Simulation summary

According to HSE, tetragonal lanthanum oxytelluride (#139) has an enthalpy of formation of -3.18 eV per atom.
According to r²SCAN, the (001) facet of monoclinic Fe1 O6 Sr2 Ta1 (#14) (remark: with the H2O split) has an energy of adsorption of H2O at a metal or metalloid ion site of -1.62 eV and a H2O adsorption energy minus NH3 adsorption energy on a metal/metalloid cation of -0.33 eV.
At the r²SCAN level, the (001) facet of tetragonal Ru1 Ta2 (#139) shows a surface energy σ of 2.63 J/m2.
According to RPBE, the (041) facet of orthorhombic Rh5 Si3 (#55) (remark: on (041), C nearest to Rh, O to Si) has an activation barrier Ea for dissociating gaseous CO2 on the surface, calculated with the RPBE functional of 0.642 eV.
According to r²SCAN, orthorhombic P1 S4 Sr1 Tl1 (#62) has a computed bandgap of 2.38 eV.
According to HSE, Hf3SnO8 (P2) (remark: without LO-TO splitting) has an ω_max(Γ) of 778 1/cm.
According to r²SCAN, hexagonal Nb1 Ni9 Sc2 (#194) has a crystal density of 8.05 g/cc, an energy above the convex hull of competing phases of -1 meV per atom, a cohesive energy (E_coh) of 5.06 eV per atom and a density of states at the Fermi level of 0.51 per eV per atom.
According to r²SCAN, the (0001) facet of hexagonal Al5 Mn2 (#194) has an Ead (intact N2, r2SCAN) of -0.74 eV.
At the HSE level, tetragonal ordered Mg0.5Zn0.5Te (#115) shows a computed minimum direct band gap of 2.55 eV.
According to r²SCAN, cubic ordered AcHg0.5Cd0.5 (#225) (remark: the magnetic order is undecided) has a maximum magnetic moment on an individual atom of 0.09 Bohr magnetons, a saturation magnetisation μ_0M_s of 0.04 T, an absolute DOS spin polarization at EF of 40 % and an energy by which FM order is favored over the best competing order of 3 meV per magnetic atom.
According to DFT-LDA, monoclinic Hf5 N5 Sc1 (#12) has an enthalpy of formation of -2.01 eV per atom.
According to PBEsol ΔSCF, scaled to measurement, monoclinic Ba4 C4 F2 Mg1 N8 (#14) has an estimated energy of the first Ce³⁺ 4f–5d absorption band of 3.88 eV.
According to r²SCAN, orthorhombic Na2 P3 Pd3 (#71) has an incompressibility of 88 GPa.
At the HSE level, monoclinic Ca1 Ge1 O5 Sn1 (#15) shows a computed minimum direct band gap of 4.53 eV and a computed band gap with SOC of 4.52 eV.
At the r²SCAN level, orthorhombic ordered MnNiGe0.5Si0.5 (#31) shows an enthalpy of formation of -0.42 eV per atom.
At the r²SCAN level, hexagonal Rh3 Si2 Sm1 (#191) (remark: 4f moments left out) shows a net spin moment of 0.00 Bohr magnetons per atom.
At the HSE level, CuMgV2O7 (P2/c) shows a computed bandgap of 3.49 eV.
According to HSE, tetragonal Ga2 Ge1 Mg1 N4 (#121) has a computed minimum direct band gap of 3.45 eV and a computed band gap with SOC of 3.44 eV.
According to r2SCAN+rVV10, the (101) facet of tetragonal Nb4 Ta4 Ti1 (#139) has an E_vac − EF of 3.84 eV.
At the QSGW with the vertex level, monoclinic Bi2 O4 Sr1 (#12) shows a fundamental gap from vertex-corrected quasiparticle self-consistent GW of 4.87 eV and a lowest direct QP bandgap (QSGW incl. vertex correction) of 4.97 eV.
According to r2SCAN+rVV10, the (112) surface of Sc2Ge (Pnma) has an E_vac − EF of 3.66 eV.
At the r2SCAN+rVV10 level, orthorhombic Cs2 Te2 Zn1 (#72) shows a G-modulus of 5 GPa and a Young's modulus of elasticity of 13 GPa.
At the r²SCAN level, a neutral N vacancy in hexagonal Ga1 N2 Ti3 (#194) shows a total magnetic moment difference (cell with one vacancy minus perfect cell) of 0.00 Bohr magnetons.
At the the study of a defect (r2SCAN+rVV10, against HSE06's band edges) level, a substitutional Ag impurity at the Cd site in tetragonal ordered CdSn0.5Si0.5As2 (#82) shows an E_form (mid-gap Fermi level, growth conditions favoring the defect) of 0.61 eV.